First-principles data

According to DFT-r2SCAN, TbIBr2 in C2/m has a density-of-states mass of the electrons of 0.95 mₑ, a density-of-states mass of the holes of 1.67 mₑ, an electrons' least distance to the next band, among the states near their edge of 0.36 eV, an electron mass in the lightest direction of 0.66 mₑ, an electron mass in the heaviest direction of 2.29 mₑ and a distance from the electrons' edge to the other spin's of 0.00 eV.
According to DFT-r2SCAN, the (103) surface plane of Pt4 Si4 Y3 in #71 has a work function of 3.50 eV.
According to DFT-r2SCAN, O7 Sc2 Si2 in #2 has a shear modulus of 60 GPa and a Young's modulus of 150 GPa. As measured, O7 Sc2 Si2 (beta (type C), C2/m) has a Young's modulus of 229 GPa (ceramic, 300 K, nanoindentation).
At the RPBE level, the (101̄0) surface plane of Dy3 Hg5 In1 in #193 shows an adsorption energy of H by RPBE of -0.30 eV.